Relaxed structures from a DFT study of Re on Cd's site in CdSe (P63mc)

They can include metastable forms and reference structures, such as a clean host or a free molecule. Learned potentials proposed many of the starting structures, and made any amorphous part.

A periodic cell (Cd23ReSe24, net moment 5 μB), relaxed in HSE06:
48
Lattice="8.6326 0 -7.0431 -4.3163 7.476 -7.0431 4.3163 7.476 7.0431" pbc="T T T"
Se 6.466 8.719 -7.95
Se 4.329 4.965 -7.93
Se 2.145 8.709 -7.937
Cd 2.168 6.21 -7.064
Cd 6.489 6.224 -7.078
Cd 4.305 9.949 -7.053
Cd 6.468 13.668 -7.057
Cd 4.332 2.477 -7.037
Cd -2.17 6.238 -7.046
Cd 8.623 9.945 -7.046
Se 8.61 2.506 -4.472
Se 4.322 2.503 -4.393
Se -2.15 6.245 -4.401
Se 2.167 6.238 -4.416
Se 6.488 6.249 -4.425
Se -0.009 9.976 -4.433
Se 4.316 9.974 -4.407
Se 8.643 9.96 -4.399
Se 6.483 13.698 -4.411
Cd 8.634 4.992 -3.55
Cd -2.182 8.751 -3.563
Cd 6.476 1.235 -3.538
Cd 0.015 5.002 -3.521
Cd 4.335 5.008 -3.541
Cd 2.143 8.732 -3.548
Cd 6.478 8.733 -3.515
Cd 10.805 8.727 -3.493
Cd 0.007 12.455 -3.529
Cd 4.321 12.464 -3.524
Cd 8.649 12.455 -3.536
Se 2.103 1.264 -0.884
Se 0.017 4.94 -0.868
Se 4.319 4.985 -0.895
Se 8.622 4.969 -0.9
Se 2.151 8.715 -0.896
Se 6.475 8.721 -0.87
Se 0.004 12.443 -0.883
Se 4.307 12.461 -0.88
Se 10.83 8.721 -0.845
Re 0 2.494 -0.024
Cd 4.294 2.489 -0.042
Cd 2.173 6.234 0.003
Cd 6.478 6.222 -0.007
Cd 4.304 9.967 -0.007
Se 2.168 6.242 2.646
Se 6.478 6.237 2.641
Se 4.309 9.984 2.64
Cd 6.467 8.734 3.495

A periodic cell (Cd23ReSe24, charge +2, net moment 1 μB), relaxed in HSE06:
48
Lattice="8.6326 0 -7.0431 -4.3163 7.476 -7.0431 4.3163 7.476 7.0431" pbc="T T T"
Se 2.142 8.73 -7.958
Se 6.434 8.764 -7.982
Se 4.288 4.981 -7.921
Cd 6.512 13.636 -7.054
Cd 4.326 2.534 -6.989
Cd 2.142 6.237 -7.015
Cd 6.345 6.32 -7.028
Cd 8.621 9.924 -7.012
Cd 4.289 9.996 -7.02
Se 8.64 2.57 -4.691
Se 4.315 2.508 -4.355
Se 2.129 6.24 -4.365
Se 6.44 6.265 -4.408
Se 8.647 9.95 -4.362
Se 0.007 9.97 -4.434
Se 4.316 9.977 -4.388
Se 6.493 13.713 -4.428
Se -2.15 6.211 -4.343
Cd -2.114 8.717 -3.575
Cd 6.444 1.218 -3.548
Cd 0.013 4.957 -3.508
Cd 4.3 5.022 -3.52
Cd 8.597 5.078 -3.542
Cd 2.162 8.733 -3.509
Cd 6.467 8.742 -3.493
Cd 0.031 12.437 -3.514
Cd 8.619 12.446 -3.52
Cd 4.338 12.467 -3.522
Se 4.289 4.973 -0.878
Se 8.634 5.007 -0.912
Se 2.144 8.682 -0.861
Se 6.541 8.705 -0.851
Se 0.01 12.407 -0.876
Se 4.33 12.448 -0.879
Se 1.956 1.197 -0.801
Se 11.042 8.826 -0.786
Se -0.083 4.848 -0.712
Re 0.061 2.522 -0.053
Cd 4.311 2.501 -0.017
Cd 6.458 6.211 0.014
Cd 4.338 9.94 -0.045
Cd 2.206 6.238 0.08
Cd 2.161 13.549 0.072
Se 4.343 9.98 2.626
Se 2.18 6.235 2.707
Se 6.486 6.218 2.658
Cd 2.205 8.749 3.465
Cd 6.465 8.701 3.462

A periodic cell (Cd23ReSe24, charge +4, net moment 1 μB), relaxed in DD-RSH-CAM:
48
Lattice="8.6326 0 -7.0431 -4.3163 7.476 -7.0431 4.3163 7.476 7.0431" pbc="T T T"
Cd 2.055 8.623 -10.549
Se 2.162 8.712 -7.953
Se 4.305 4.966 -7.939
Se 6.458 8.746 -7.932
Re 8.62 2.491 -7.04
Cd 2.161 6.234 -7.011
Cd 6.308 6.311 -7.008
Cd 4.296 9.972 -7.01
Cd 8.623 9.955 -6.99
Cd 6.463 13.492 -6.998
Cd 4.16 2.584 -6.934
Se 8.646 2.492 -4.729
Se 6.461 6.242 -4.421
Se 2.162 6.262 -4.373
Se 8.624 9.948 -4.354
Se 0.014 9.985 -4.436
Se 4.32 9.982 -4.394
Se 6.483 13.693 -4.419
Se 4.332 2.529 -4.329
Se -2.174 6.217 -4.338
Cd 0.04 4.957 -3.713
Cd 4.313 5.042 -3.523
Cd 8.608 5.163 -3.496
Cd -1.959 8.648 -3.468
Cd 2.181 8.747 -3.523
Cd 6.45 8.733 -3.512
Cd 0.045 12.441 -3.506
Cd 4.336 12.445 -3.499
Cd 8.604 12.428 -3.526
Se 4.318 5.008 -0.897
Se 8.596 4.976 -0.905
Se 2.109 8.709 -0.884
Se 6.504 8.692 -0.871
Se -0.002 12.443 -0.88
Se 4.325 12.49 -0.863
Se -0.037 4.663 -0.774
Se 11.042 8.898 -0.773
Se 1.872 1.381 -0.73
Cd 4.314 9.957 -0.092
Cd 4.462 2.599 0.018
Cd 6.468 6.233 0.052
Cd 2.331 6.326 0.095
Cd 2.145 13.522 0.095
Se 4.318 9.956 2.589
Se 2.188 6.202 2.694
Se 6.497 6.215 2.693
Cd 6.469 8.716 3.316
Cd 2.17 8.729 3.364

A periodic cell (Cd23ReSe24, charge +3, net moment 2 μB), relaxed in DD-RSH-CAM:
48
Lattice="8.6326 0 -7.0431 -4.3163 7.476 -7.0431 4.3163 7.476 7.0431" pbc="T T T"
Cd 2.078 8.652 -10.561
Se 6.463 8.728 -7.952
Se 4.287 4.978 -7.928
Se 2.155 8.728 -7.947
Re 8.622 2.49 -7.048
Cd 4.225 2.564 -6.956
Cd 2.145 6.241 -7.012
Cd 6.351 6.274 -7.032
Cd 8.629 9.944 -7.008
Cd 4.311 9.974 -7.014
Cd 6.486 13.585 -7.023
Se 8.638 2.487 -4.691
Se 2.148 6.249 -4.369
Se 6.462 6.241 -4.427
Se 0.021 9.982 -4.416
Se 4.322 9.978 -4.388
Se 8.632 9.951 -4.365
Se 6.484 13.699 -4.419
Se 4.313 2.514 -4.338
Se -2.165 6.215 -4.334
Cd 0.024 4.946 -3.64
Cd 4.312 5.028 -3.528
Cd 8.607 5.1 -3.523
Cd -2.036 8.687 -3.52
Cd 2.177 8.738 -3.511
Cd 6.463 8.728 -3.514
Cd 0.045 12.448 -3.507
Cd 8.608 12.435 -3.52
Cd 4.331 12.456 -3.507
Se 4.324 4.999 -0.892
Se 8.624 4.984 -0.91
Se 2.128 8.683 -0.87
Se 6.515 8.7 -0.872
Se 0.003 12.435 -0.874
Se 4.304 12.496 -0.866
Se 1.913 1.372 -0.77
Se 0.006 4.71 -0.783
Se 11.005 8.86 -0.775
Cd 4.319 9.959 -0.09
Cd 4.405 2.572 0.022
Cd 6.478 6.228 0.038
Cd 2.273 6.262 0.088
Cd 2.131 13.579 0.091
Se 4.318 9.96 2.581
Se 2.184 6.216 2.704
Se 6.494 6.231 2.68
Cd 2.18 8.742 3.41
Cd 6.446 8.725 3.409

A periodic cell (Cd23ReSe24, charge +2, net moment 1 μB), relaxed in DD-RSH-CAM with forces of up to 0.14 eV/Å left:
48
Lattice="8.6326 0 -7.0431 -4.3163 7.476 -7.0431 4.3163 7.476 7.0431" pbc="T T T"
Cd 2.141 8.686 -10.587
Se 2.141 8.734 -7.951
Se 6.452 8.709 -7.955
Se 4.285 4.972 -7.918
Cd 4.288 2.533 -6.965
Cd 2.139 6.241 -7.024
Cd 6.406 6.228 -7.047
Cd 8.617 9.938 -7.019
Cd 4.305 9.975 -7.021
Cd 6.491 13.643 -7.033
Se 8.626 2.491 -4.664
Se 2.146 6.239 -4.377
Se 6.472 6.236 -4.423
Se 8.646 9.95 -4.373
Se 0.014 9.982 -4.426
Se 4.323 9.977 -4.386
Se 6.484 13.699 -4.413
Se 4.311 2.498 -4.334
Se -2.149 6.216 -4.335
Cd 0.029 4.941 -3.566
Cd 4.317 5.017 -3.531
Cd 8.628 5.044 -3.549
Cd -2.086 8.713 -3.542
Cd 2.167 8.731 -3.52
Cd 6.476 8.723 -3.516
Cd 8.62 12.439 -3.518
Cd 0.03 12.451 -3.51
Cd 4.327 12.464 -3.507
Se 4.324 5 -0.888
Se 8.636 4.992 -0.913
Se 2.127 8.678 -0.874
Se 6.521 8.714 -0.868
Se -0.001 12.435 -0.87
Se 4.286 12.492 -0.863
Se 1.931 1.341 -0.761
Se -0.011 4.738 -0.786
Se 10.995 8.856 -0.796
Cd 4.316 9.959 -0.077
Re -0.004 2.494 -0.008
Cd 4.34 2.544 -0.007
Cd 6.481 6.233 0.032
Cd 2.226 6.231 0.061
Cd 2.12 13.644 0.075
Se 4.321 9.965 2.589
Se 2.181 6.236 2.688
Se 6.486 6.244 2.679
Cd 2.192 8.749 3.487
Cd 6.442 8.736 3.475

A periodic cell (Cd23ReSe24, charge +1), relaxed in DD-RSH-CAM:
48
Lattice="8.6326 0 -7.0431 -4.3163 7.476 -7.0431 4.3163 7.476 7.0431" pbc="T T T"
Se 2.147 8.744 -7.963
Se 6.456 8.707 -7.971
Se 4.289 4.98 -7.932
Cd 6.44 6.218 -7.068
Cd 6.497 13.694 -7.062
Cd 4.326 2.513 -7.005
Cd -2.188 6.216 -6.999
Cd 2.142 6.253 -7.047
Cd 8.622 9.936 -7.05
Cd 4.315 9.975 -7.037
Se 8.629 2.501 -4.649
Se 4.305 2.49 -4.363
Se -2.142 6.22 -4.359
Se 2.142 6.235 -4.397
Se 6.471 6.24 -4.43
Se 0.01 9.97 -4.417
Se 4.321 9.978 -4.398
Se 8.642 9.956 -4.399
Se 6.483 13.711 -4.425
Cd 6.488 1.246 -3.565
Cd 8.623 4.996 -3.569
Cd -2.158 8.735 -3.576
Cd 0.02 4.945 -3.527
Cd 4.314 5.003 -3.546
Cd 2.166 8.724 -3.524
Cd 6.477 8.726 -3.527
Cd 0.024 12.453 -3.526
Cd 4.325 12.472 -3.526
Cd 8.625 12.451 -3.535
Se 4.324 4.988 -0.898
Se 8.648 4.989 -0.922
Se 2.144 8.672 -0.879
Se 6.52 8.712 -0.883
Se 0.008 12.438 -0.881
Se 4.288 12.492 -0.881
Se 1.976 1.337 -0.801
Se 0.002 4.782 -0.81
Se 10.947 8.822 -0.823
Cd 4.324 9.96 -0.074
Re -0.013 2.488 -0.044
Cd 4.312 2.514 -0.01
Cd 2.185 6.199 0.036
Cd 6.483 6.221 0.001
Se 6.483 6.244 2.65
Se 4.325 9.967 2.576
Se 2.172 6.238 2.675
Cd 6.444 8.73 3.522
Cd 2.187 8.751 3.495

A periodic cell (Cd23ReSe24, charge -1, net moment 2 μB), relaxed in DD-RSH-CAM:
48
Lattice="8.6326 0 -7.0431 -4.3163 7.476 -7.0431 4.3163 7.476 7.0431" pbc="T T T"
Cd 4.319 5.013 -10.561
Se 2.171 8.72 -7.971
Se 4.296 4.978 -7.91
Se 6.465 8.697 -7.95
Re 8.545 2.405 -7.132
Cd 6.51 6.179 -7.075
Cd 0.004 9.941 -7.053
Cd 8.611 9.964 -7.058
Cd 2.144 6.242 -7.034
Cd -2.155 6.288 -7.011
Cd 4.318 9.953 -7.03
Se 8.681 2.516 -4.671
Se 4.315 2.487 -4.368
Se -2.122 6.234 -4.351
Se 2.142 6.229 -4.376
Se 6.481 6.232 -4.412
Se 0.035 9.982 -4.392
Se 4.326 9.984 -4.38
Se 8.634 9.99 -4.402
Se 6.491 13.738 -4.424
Cd 6.571 1.313 -3.6
Cd 8.641 4.938 -3.562
Cd -2.181 8.773 -3.567
Cd 4.325 4.993 -3.518
Cd 2.172 8.722 -3.493
Cd 6.489 8.716 -3.521
Cd 0.03 12.47 -3.505
Cd 4.343 12.493 -3.517
Cd 2.16 1.262 -3.408
Cd 0.008 4.958 -3.415
Se 4.303 4.973 -0.866
Se 8.623 4.964 -0.901
Se 6.454 8.701 -0.876
Se 10.8 8.772 -0.86
Se 0.016 12.47 -0.858
Se 4.295 12.469 -0.869
Se 2.034 1.351 -0.752
Se 0.006 4.761 -0.761
Se 2.134 8.674 -0.847
Cd 2.113 6.162 0.036
Cd 6.463 6.206 0.013
Cd 10.779 6.248 -0.043
Cd 4.297 9.961 -0.01
Cd 8.602 9.96 0.024
Se 4.344 9.975 2.643
Se 2.177 6.248 2.686
Se 6.494 6.265 2.667
Cd 2.17 8.754 3.518

A periodic cell (Cd23ReSe24, charge -1, net moment 4 μB), relaxed in DD-RSH-CAM:
48
Lattice="8.6326 0 -7.0431 -4.3163 7.476 -7.0431 4.3163 7.476 7.0431" pbc="T T T"
Cd 4.322 5.006 -10.564
Se 4.301 4.973 -7.917
Se 2.155 8.711 -7.935
Se 6.464 8.711 -7.933
Re 8.582 2.429 -7.104
Cd 6.47 6.212 -7.064
Cd -2.16 6.23 -7.019
Cd 2.146 6.227 -7.034
Cd 0.01 9.961 -7.042
Cd 4.309 9.951 -7.027
Cd 8.614 9.965 -7.049
Se 8.65 2.498 -4.493
Se 4.327 2.504 -4.381
Se -2.137 6.243 -4.376
Se 2.168 6.241 -4.386
Se 6.492 6.236 -4.415
Se 0.02 9.983 -4.394
Se 4.328 9.98 -4.384
Se 8.641 9.986 -4.399
Se 6.489 13.727 -4.416
Cd 2.175 1.257 -3.486
Cd 6.511 1.27 -3.542
Cd 0.018 4.989 -3.495
Cd 4.335 5.002 -3.517
Cd 8.639 4.971 -3.536
Cd 2.172 8.73 -3.498
Cd 6.491 8.724 -3.523
Cd -2.152 8.751 -3.537
Cd 0.03 12.473 -3.513
Cd 4.344 12.482 -3.513
Se 4.298 4.976 -0.868
Se 8.614 4.962 -0.89
Se 2.136 8.692 -0.852
Se 6.453 8.704 -0.876
Se 10.764 8.727 -0.872
Se 0 12.463 -0.868
Se 4.304 12.452 -0.864
Se 2.126 1.264 -0.836
Se -0.006 4.909 -0.846
Cd 2.138 6.197 0.031
Cd 6.462 6.214 0.009
Cd 10.77 6.216 -0.023
Cd 4.296 9.955 0.008
Cd 8.59 9.964 0.021
Se 2.171 6.235 2.673
Se 6.499 6.251 2.655
Se 4.335 9.977 2.657
Cd 2.167 8.742 3.511

A periodic cell (Cd23ReSe24, charge +5), relaxed in DD-RSH-CAM:
48
Lattice="8.6326 0 -7.0431 -4.3163 7.476 -7.0431 4.3163 7.476 7.0431" pbc="T T T"
Cd 1.948 8.596 -10.491
Se 4.306 4.983 -7.949
Se 2.176 8.702 -7.929
Se 6.461 8.794 -7.937
Re 8.618 2.499 -7.021
Cd 2.167 6.233 -6.982
Cd 6.224 6.401 -6.99
Cd 4.298 9.984 -7.001
Cd 8.62 9.983 -6.978
Cd 0.245 10.119 -6.965
Cd 6.436 13.456 -6.982
Cd 4.073 2.626 -6.944
Se 8.643 2.493 -4.747
Se 4.32 2.552 -4.353
Se 6.442 6.251 -4.428
Se 0.004 9.997 -4.407
Se 4.293 9.988 -4.393
Se 6.469 13.713 -4.417
Se -2.206 6.232 -4.338
Se 2.154 6.277 -4.35
Se 8.576 9.964 -4.345
Cd 0.014 4.98 -3.8
Cd 4.3 5.053 -3.516
Cd 8.575 5.227 -3.454
Cd -1.95 8.643 -3.458
Cd 6.407 8.741 -3.505
Cd 2.168 8.759 -3.495
Cd 0.048 12.446 -3.484
Cd 4.332 12.438 -3.49
Cd 8.581 12.44 -3.526
Se 4.292 5.002 -0.898
Se 8.564 4.981 -0.889
Se 2.097 8.728 -0.86
Se 6.474 8.678 -0.868
Se -0.011 12.475 -0.869
Se 4.351 12.48 -0.856
Se 1.836 1.44 -0.737
Se -0.018 4.638 -0.734
Se 11.073 8.905 -0.72
Cd 4.305 9.955 -0.067
Cd 6.442 6.229 0.069
Cd 2.355 6.361 0.122
Cd 2.167 13.428 0.121
Se 4.291 9.954 2.622
Se 2.176 6.176 2.709
Se 6.494 6.204 2.703
Cd 6.465 8.709 3.234
Cd 2.112 8.717 3.258

A periodic cell (Cd23ReSe24, charge +1, net moment 2 μB), relaxed in DD-RSH-CAM:
48
Lattice="8.6326 0 -7.0431 -4.3163 7.476 -7.0431 4.3163 7.476 7.0431" pbc="T T T"
Se 2.149 8.731 -7.962
Se 6.426 8.751 -7.99
Se 4.289 4.969 -7.911
Cd 6.51 13.695 -7.059
Cd 4.381 2.502 -6.983
Cd 2.146 6.239 -7.028
Cd 6.368 6.299 -7.022
Cd 8.607 9.921 -7.021
Cd 4.293 9.998 -7.025
Se 8.6 2.564 -4.689
Se 2.127 6.233 -4.374
Se 6.449 6.263 -4.39
Se 8.659 9.945 -4.369
Se -0.007 9.965 -4.433
Se 4.315 9.973 -4.385
Se 6.491 13.706 -4.42
Se 4.313 2.495 -4.34
Se -2.149 6.221 -4.347
Cd 6.503 1.241 -3.572
Cd 8.616 5.015 -3.562
Cd -2.187 8.75 -3.603
Cd 0.007 4.969 -3.455
Cd 4.301 5.011 -3.519
Cd 2.149 8.727 -3.518
Cd 6.478 8.743 -3.489
Cd 0.015 12.439 -3.521
Cd 8.627 12.444 -3.516
Cd 4.331 12.472 -3.526
Se 4.284 4.971 -0.869
Se 8.644 5.013 -0.912
Se 2.14 8.68 -0.865
Se -0.004 12.408 -0.876
Se 4.326 12.443 -0.881
Se 2.024 1.16 -0.813
Se 6.543 8.72 -0.842
Se 11.036 8.843 -0.774
Se -0.098 4.882 -0.731
Re 0.121 2.531 -0.092
Cd 4.29 2.475 -0.031
Cd 6.459 6.214 0
Cd 4.332 9.94 -0.035
Cd 2.167 6.22 0.07
Cd 2.153 13.565 0.062
Se 4.331 9.992 2.632
Se 6.476 6.224 2.651
Se 2.174 6.253 2.702
Cd 6.455 8.71 3.487
Cd 2.212 8.751 3.557

A periodic cell (Cd23ReSe24, charge +1, net moment 4 μB), relaxed in DD-RSH-CAM:
48
Lattice="8.6326 0 -7.0431 -4.3163 7.476 -7.0431 4.3163 7.476 7.0431" pbc="T T T"
Cd 4.297 4.991 -10.558
Se 2.145 8.735 -7.971
Se 4.252 4.975 -7.911
Se 6.433 8.738 -7.937
Cd -0.037 9.928 -7.056
Cd 4.36 2.502 -7.014
Cd 2.114 6.25 -7.018
Cd 6.325 6.291 -6.997
Cd 8.615 9.929 -7.04
Cd 4.284 10.005 -7.032
Se 8.779 2.585 -4.551
Se 4.339 2.479 -4.367
Se 2.124 6.229 -4.361
Se 6.448 6.244 -4.37
Se 0.045 9.963 -4.417
Se 4.329 9.988 -4.39
Se 8.624 9.981 -4.397
Se 6.503 13.76 -4.439
Se -2.15 6.214 -4.345
Cd 6.564 1.295 -3.586
Cd 2.161 1.228 -3.493
Cd -0.007 4.958 -3.461
Cd 4.294 4.987 -3.518
Cd 8.631 5.055 -3.512
Cd -2.087 8.718 -3.531
Cd 2.189 8.726 -3.498
Cd 6.474 8.739 -3.497
Cd 0.031 12.446 -3.531
Cd 4.348 12.492 -3.545
Se 10.954 8.835 -0.952
Se 4.263 4.945 -0.871
Se 8.642 5.029 -0.874
Se 6.531 8.703 -0.857
Se -0.013 12.417 -0.889
Se 4.319 12.436 -0.894
Se 1.999 1.158 -0.765
Se 2.15 8.667 -0.848
Se -0.16 4.87 -0.744
Re 0.022 2.494 -0.022
Cd 2.113 6.173 0.031
Cd 6.435 6.205 0.001
Cd 10.834 6.265 -0.037
Cd 4.344 9.934 -0.025
Cd 2.152 13.549 0.068
Se 6.487 6.237 2.65
Se 4.37 9.985 2.631
Se 2.182 6.235 2.663
Cd 2.185 8.756 3.402

A periodic cell (Cd23ReSe24, net moment 1 μB), relaxed in DD-RSH-CAM:
48
Lattice="8.6326 0 -7.0431 -4.3163 7.476 -7.0431 4.3163 7.476 7.0431" pbc="T T T"
Se 2.15 8.736 -7.973
Se 6.442 8.746 -7.99
Se 4.284 4.977 -7.925
Cd 2.14 6.244 -7.05
Cd 6.418 6.266 -7.069
Cd 4.376 2.491 -7.023
Cd 8.617 9.936 -7.049
Cd 4.303 9.99 -7.046
Se 8.621 2.523 -4.679
Se 4.303 2.491 -4.372
Se -2.143 6.225 -4.364
Se 2.133 6.23 -4.395
Se 6.461 6.247 -4.418
Se 0.001 9.969 -4.428
Se 4.318 9.97 -4.399
Se 8.659 9.955 -4.394
Se 6.485 13.711 -4.433
Cd 6.514 1.267 -3.594
Cd 8.62 4.96 -3.584
Cd -2.21 8.764 -3.61
Cd 0.002 4.965 -3.46
Cd 4.311 5.001 -3.534
Cd 2.152 8.721 -3.525
Cd 6.487 8.727 -3.521
Cd 0.012 12.451 -3.526
Cd 4.33 12.475 -3.538
Cd 8.628 12.457 -3.531
Se 4.287 4.975 -0.879
Se 8.651 5.005 -0.923
Se 2.147 8.675 -0.875
Se 6.525 8.712 -0.873
Se -0.001 12.43 -0.88
Se 4.316 12.442 -0.892
Se 2.047 1.199 -0.824
Se -0.077 4.873 -0.778
Se 10.992 8.853 -0.79
Re 0.093 2.516 -0.097
Cd 4.282 2.468 -0.036
Cd 2.122 6.191 0.042
Cd 6.466 6.206 -0.019
Cd 10.818 6.28 -0.047
Cd 4.329 9.938 -0.042
Cd 2.157 13.636 0.037
Se 6.478 6.231 2.632
Se 4.333 9.981 2.616
Se 2.166 6.256 2.687
Cd 6.458 8.712 3.538
Cd 2.202 8.756 3.572

A periodic cell (Cd23ReSe24, net moment 5 μB), relaxed in DD-RSH-CAM:
48
Lattice="8.6326 0 -7.0431 -4.3163 7.476 -7.0431 4.3163 7.476 7.0431" pbc="T T T"
Se 4.297 4.97 -7.931
Se 2.159 8.719 -7.945
Se 6.46 8.726 -7.947
Cd 2.141 6.23 -7.056
Cd 6.44 6.239 -7.068
Cd 8.621 9.948 -7.05
Cd 4.329 2.485 -7.039
Cd 4.308 9.976 -7.05
Se 8.635 2.507 -4.472
Se 4.326 2.499 -4.397
Se -2.154 6.233 -4.393
Se 2.154 6.24 -4.41
Se 6.473 6.237 -4.418
Se 0.004 9.966 -4.423
Se 4.323 9.973 -4.404
Se 8.644 9.968 -4.403
Se 6.481 13.716 -4.428
Cd 6.497 1.254 -3.553
Cd 8.629 4.985 -3.55
Cd -2.167 8.741 -3.557
Cd 0.008 4.988 -3.512
Cd 4.315 4.997 -3.534
Cd 2.159 8.728 -3.525
Cd 6.486 8.726 -3.525
Cd 0.009 12.452 -3.532
Cd 4.328 12.473 -3.538
Cd 8.629 12.463 -3.535
Se 2.139 1.22 -0.878
Se -0.02 4.969 -0.863
Se 4.295 4.976 -0.886
Se 8.627 4.987 -0.9
Se 2.154 8.709 -0.876
Se 6.485 8.711 -0.879
Se 10.832 8.754 -0.862
Se -0.008 12.445 -0.885
Se 4.309 12.446 -0.889
Re 0.05 2.503 -0.048
Cd 4.308 2.476 -0.032
Cd 2.144 6.218 0.016
Cd 6.46 6.212 -0.017
Cd 10.79 6.242 -0.037
Cd 4.322 9.95 -0.009
Cd 2.15 13.668 0.01
Se 6.477 6.23 2.632
Se 4.33 9.976 2.641
Se 2.166 6.242 2.656
Cd 2.176 8.738 3.53
Cd 6.483 8.717 3.512

A periodic cell (Cd23ReSe24, net moment 3 μB), relaxed in DD-RSH-CAM:
48
Lattice="8.6326 0 -7.0431 -4.3163 7.476 -7.0431 4.3163 7.476 7.0431" pbc="T T T"
Cd 6.376 8.783 -10.684
Cd 2.141 8.695 -10.58
Se 6.45 8.717 -8.012
Se 4.347 4.956 -7.927
Se 2.136 8.708 -7.933
Cd 2.179 6.206 -7.063
Cd 6.523 6.217 -7.09
Cd 4.382 2.462 -7.019
Cd -2.183 6.263 -7.049
Cd 4.308 9.942 -7.047
Cd 8.606 9.936 -7.043
Cd 6.458 13.619 -7.044
Se 8.479 2.558 -4.597
Se -0.034 9.975 -4.452
Se 4.31 2.513 -4.378
Se -2.137 6.244 -4.389
Se 2.159 6.239 -4.413
Se 6.473 6.267 -4.437
Se 8.668 9.938 -4.385
Se 4.315 9.968 -4.402
Se 6.481 13.673 -4.398
Cd 8.623 4.996 -3.575
Cd 2.129 8.734 -3.556
Cd 0.033 4.992 -3.469
Cd 4.331 5.019 -3.538
Cd 6.483 8.735 -3.511
Cd 0.004 12.448 -3.525
Cd 8.654 12.442 -3.535
Cd 4.317 12.457 -3.512
Cd 10.832 8.724 -3.419
Se 2.052 1.286 -0.934
Se 4.326 5.002 -0.891
Se 8.615 4.952 -0.92
Se 2.15 8.736 -0.905
Se 6.502 8.733 -0.86
Se 0.007 12.429 -0.876
Se 4.3 12.478 -0.87
Se 0.095 4.909 -0.791
Se 10.928 8.683 -0.744
Cd 4.271 2.495 -0.07
Re 0.013 2.494 -0.046
Cd 6.486 6.227 -0.006
Cd 2.212 6.278 0.031
Cd 4.313 9.976 -0.016
Se 6.477 6.224 2.639
Se 4.297 9.992 2.637
Se 2.173 6.256 2.674
Cd 6.462 8.731 3.454

A periodic cell (Cd23ReSe24, net moment 5 μB), relaxed in DD-RSH-CAM:
48
Lattice="8.6326 0 -7.0431 -4.3163 7.476 -7.0431 4.3163 7.476 7.0431" pbc="T T T"
Se 6.466 8.721 -7.95
Se 4.33 4.964 -7.93
Se 2.146 8.708 -7.935
Cd 2.169 6.21 -7.064
Cd 6.488 6.227 -7.077
Cd 4.304 9.949 -7.054
Cd 6.469 13.665 -7.056
Cd 4.332 2.477 -7.037
Cd 8.624 9.944 -7.046
Se 8.607 2.508 -4.457
Se 4.321 2.504 -4.393
Se -2.151 6.245 -4.402
Se 2.168 6.238 -4.417
Se 6.487 6.251 -4.424
Se -0.01 9.975 -4.434
Se 4.315 9.974 -4.407
Se 8.643 9.959 -4.399
Se 6.482 13.697 -4.41
Cd -2.183 8.751 -3.562
Cd 6.473 1.233 -3.537
Cd 0.015 5.004 -3.522
Cd 4.335 5.008 -3.541
Cd 8.634 4.996 -3.549
Cd 2.142 8.732 -3.549
Cd 6.476 8.735 -3.514
Cd 10.804 8.726 -3.494
Cd 0.007 12.454 -3.529
Cd 4.32 12.463 -3.525
Cd 8.649 12.454 -3.536
Se 2.113 1.255 -0.889
Se 0.018 4.955 -0.871
Se 4.32 4.986 -0.895
Se 8.623 4.968 -0.899
Se 2.153 8.717 -0.897
Se 6.475 8.722 -0.868
Se 0.005 12.441 -0.883
Se 4.309 12.46 -0.88
Se 10.82 8.712 -0.848
Re 0.001 2.495 -0.025
Cd 4.295 2.488 -0.044
Cd 2.176 6.238 0.003
Cd 6.479 6.222 -0.008
Cd 4.305 9.968 -0.006
Cd 2.148 13.711 -0.003
Se 2.169 6.241 2.645
Se 6.478 6.235 2.64
Se 4.308 9.985 2.642
Cd 6.466 8.732 3.493

A periodic cell (Cd23ReSe24, charge +2, net moment 3 μB), relaxed in DD-RSH-CAM:
48
Lattice="8.6326 0 -7.0431 -4.3163 7.476 -7.0431 4.3163 7.476 7.0431" pbc="T T T"
Se 2.143 8.73 -7.96
Se 6.433 8.766 -7.986
Se 4.287 4.98 -7.921
Cd 6.513 13.638 -7.054
Cd 4.33 2.535 -6.988
Cd 2.142 6.238 -7.015
Cd 6.34 6.324 -7.028
Cd 8.62 9.923 -7.012
Cd 4.289 9.996 -7.019
Se 8.638 2.569 -4.698
Se 4.315 2.508 -4.353
Se 2.127 6.24 -4.364
Se 6.44 6.265 -4.408
Se 8.648 9.949 -4.361
Se 0.007 9.969 -4.436
Se 4.316 9.976 -4.387
Se 6.493 13.713 -4.429
Se -2.15 6.211 -4.34
Cd 6.447 1.219 -3.551
Cd -2.117 8.718 -3.579
Cd 0.012 4.957 -3.504
Cd 4.299 5.021 -3.521
Cd 8.597 5.077 -3.546
Cd 2.16 8.733 -3.509
Cd 6.467 8.742 -3.492
Cd 0.032 12.437 -3.514
Cd 8.619 12.445 -3.52
Cd 4.338 12.467 -3.522
Se 4.288 4.972 -0.877
Se 8.635 5.007 -0.915
Se 2.143 8.681 -0.859
Se 0.01 12.406 -0.876
Se 4.331 12.449 -0.879
Se 1.96 1.183 -0.799
Se 6.544 8.706 -0.849
Se 11.047 8.829 -0.783
Se -0.092 4.857 -0.707
Re 0.07 2.526 -0.06
Cd 4.308 2.498 -0.019
Cd 6.459 6.21 0.014
Cd 4.339 9.94 -0.046
Cd 2.204 6.236 0.081
Cd 2.162 13.543 0.075
Se 4.344 9.981 2.625
Se 2.18 6.236 2.709
Se 6.486 6.219 2.658
Cd 6.464 8.701 3.464
Cd 2.207 8.75 3.468
